Computed values

ZnVGe [P4/nmm] | SevenNet-l3i5 (machine-learned potential) (remark: without LO-TO splitting) | highest-frequency Γ mode without LO–TO splitting 281 cm^-1
KAg3ZrSe4 [P-43m], uniaxial strain ∥ [110]: +0.8% | DFT (PBEsol) (remark: without LO-TO splitting) | highest-frequency Γ mode without LO–TO splitting 288 cm^-1
Bi2O3 [R-3c] | PET-OMat-S (machine-learned potential) (remark: without LO-TO splitting) | highest-frequency Γ mode without LO–TO splitting 498 cm^-1
Na2CdSTe [P3m1], [1-100], [0001] shear strain component = +2.25% | SOGGA (remark: without LO-TO splitting) | highest-frequency Γ mode without LO–TO splitting 259 cm^-1
Mn2CoAl [F-43m], [110], [001] shear strain component = +1.5% | CHGNet 0.3.0 (machine-learned potential) (remark: without LO-TO splitting) | highest-frequency Γ mode without LO–TO splitting 305 cm^-1
Ba2Al7Ge [P-4m2] | DFT (PBEsol) (remark: without LO-TO splitting) | highest-frequency Γ mode without LO–TO splitting 346 cm^-1
2H-WSe2, [1-100], [11-20] shear strain component = +2.25% | HSE06+D3 (remark: without LO-TO splitting) | highest-frequency Γ mode without LO–TO splitting 323 cm^-1; vs measured: unstrained WSe2 (P63/mmc): highest zone-centre phonon 310 cm⁻¹ (resonant Raman scattering)
NbV3Ni8 [Immm], +1% biaxial strain in the (001) plane, other dimensions held | DFT (r2SCAN) (remark: without LO-TO splitting) | highest-frequency Γ mode without LO–TO splitting 280 cm^-1
CsInBr3 [Imm2], under biaxial strain of -1.5% in the (001) plane | DFT (PBEsol) (remark: without LO-TO splitting) | highest-frequency Γ mode without LO–TO splitting 228 cm^-1
Li4Sr3SnPbN6 [Cm] | DFT (PBEsol) (remark: without LO-TO splitting) | highest-frequency Γ mode without LO–TO splitting 677 cm^-1
MoNi5 [P-62m] | HISS (remark: without LO-TO splitting) | highest-frequency Γ mode without LO–TO splitting 301 cm^-1
VPd3 [Pm-3m], uniaxial strain ∥ [111]: +1.5% | HISS (remark: not the ground state; doubtful; without LO-TO splitting) | highest-frequency Γ mode without LO–TO splitting 203 cm^-1
Ta2SiB [P6_3/mmc] | DFT (PBEsol) (remark: without LO-TO splitting) | highest-frequency Γ mode without LO–TO splitting 669 cm^-1
Ba2AuP [Fm-3m] | SOGGA11 (remark: without LO-TO splitting) | highest-frequency Γ mode without LO–TO splitting 110 cm^-1
InAlB2P4 [Pmm2], P = 2.5 GPa | DFT (LDA) (remark: without LO-TO splitting) | highest-frequency Γ mode without LO–TO splitting 673 cm^-1
Sc4GaAs5 [Imm2], using the In4GaAs5 cell parameters | PET-OMat-S (machine-learned potential) (remark: without LO-TO splitting) | highest-frequency Γ mode without LO–TO splitting 265 cm^-1
ordered Zn0.25Hg0.75Te [Amm2] | DFT (LDA) (remark: without LO-TO splitting) | highest-frequency Γ mode without LO–TO splitting 169 cm^-1
Al2TaAsO8 [Cmmm] | HISS (remark: without LO-TO splitting) | highest-frequency Γ mode without LO–TO splitting 940 cm^-1
ZnHg5Se4Te2 [P3m1] | PET-OMAD-S (machine-learned potential) (remark: without LO-TO splitting) | highest-frequency Γ mode without LO–TO splitting 182 cm^-1
Sr4GeSe5 [I4], using the Ca4GeSe5 cell parameters | PET-OMAD-S (machine-learned potential) (remark: without LO-TO splitting) | highest-frequency Γ mode without LO–TO splitting 211 cm^-1
zinc-blende SiGe [F-43m] | PET-MAD-S 1.6 (machine-learned potential) (remark: without LO-TO splitting) | highest-frequency Γ mode without LO–TO splitting 412 cm^-1; vs measured: Si0.5Ge0.5 (diamond-type random alloy, Fd-3m): highest zone-centre phonon 490 cm⁻¹ (film, 300 K, Raman scattering)
SnGe3C2 [P3m1], at 5 GPa | hybrid DFT (HSE06) (remark: without LO-TO splitting) | highest-frequency Γ mode without LO–TO splitting 706 cm^-1
NbMo2Pt [P42/mmc] | MACE-MPA-0 (machine-learned potential) (remark: without LO-TO splitting) | highest-frequency Γ mode without LO–TO splitting 181 cm^-1
CdHg2Zn2Se5 [R3m], +3.6% biaxial strain in the (0001) plane, other dimensions held | PET-OMAD-S (machine-learned potential) (remark: without LO-TO splitting) | highest-frequency Γ mode without LO–TO splitting 206 cm^-1
ordered Cd0.5Hg0.5S [I-42d], under biaxial strain of +1% in the (100) plane | Stillinger-Weber (force field) (remark: without LO-TO splitting) | highest-frequency Γ mode without LO–TO splitting 365 cm^-1
BaHfBi2 [R-3m] | DFT (r2SCAN) (remark: without LO-TO splitting) | highest-frequency Γ mode without LO–TO splitting 124 cm^-1
CdZn3S3Se [R3m] | DFT (PBEsol) (remark: without LO-TO splitting) | highest-frequency Γ mode without LO–TO splitting 336 cm^-1
Zr3IrRhNiAl3 [P-6] | DFT (PBEsol) (remark: without LO-TO splitting) | highest-frequency Γ mode without LO–TO splitting 316 cm^-1
quartz-type GeO2, under biaxial strain of +3% in the (0001) plane, other dimensions fixed | DFT (r2SCAN) (remark: without LO-TO splitting) | highest-frequency Γ mode without LO–TO splitting 950 cm^-1; vs measured: unstrained GeO2 (P3121): highest zone-centre phonon 960 cm⁻¹ (Raman)
AlZr2Sn [I4/mmm] | MACE-MPA-0 (machine-learned potential) (remark: without LO-TO splitting) | highest-frequency Γ mode without LO–TO splitting 242 cm^-1
In2B5N6P [R3m], on the lattice of Ga2B5N6P | DFT (PBEsol) (remark: without LO-TO splitting) | highest-frequency Γ mode without LO–TO splitting 1395 cm^-1
Sc2TiN3 [I4/mmm] | DFT (PBEsol) (remark: without LO-TO splitting) | highest-frequency Γ mode without LO–TO splitting 623 cm^-1